Calculated properties

TiNiP (Pnma, orthorhombic) by r2SCAN → average volume per atom 12.3 Å3/atom
SrZrAsH (P4/nmm, tetragonal) by PBEsol → average volume per atom 20.4 Å3/atom
CaZnPb (P63/mmc, hexagonal) by r2SCAN → average volume per atom 26.1 Å3/atom
NaCaSb (F-43m, cubic) by r2SCAN → average volume per atom 33.2 Å3/atom
Fe3NiAs2 (P4mm, tetragonal) by r2SCAN → average volume per atom 13.3 Å3/atom
U2RuGa8 (P4/mmm, tetragonal) by r2SCAN → average volume per atom 18.6 Å3/atom; vs experiment: volume = 18.53 Å³/atom (diffraction)
LaPtBH (P4/nmm, tetragonal) by r2SCAN → average volume per atom 15.3 Å3/atom
MnFeSb (F-43m, cubic) by r2SCAN → average volume per atom 18.1 Å3/atom
ZnTaO3F (Pc) by B3LYP → average volume per atom 11.9 Å3/atom
KIrF7 (R3, rhombohedral) by r2SCAN → average volume per atom 15.4 Å3/atom
double perovskite Ba2YIrO6 by r2SCAN → average volume per atom 14.6 Å3/atom
K2IBr (Fm-3m) by r2SCAN+rVV10 → average volume per atom 34.4 Å3/atom
BaZn2Ge4 (I4/mmm, tetragonal) by PBE → average volume per atom 24.9 Å3/atom
Cs2Pd3Tl3Pb2 (R-3m, rhombohedral) by r2SCAN → average volume per atom 31.1 Å3/atom
NaCo5O8 (F-43m, cubic) by PBE → average volume per atom 9.9 Å3/atom
K2CaHfSe4 (P2/m, monoclinic) by r2SCAN+rVV10 → average volume per atom 27.3 Å3/atom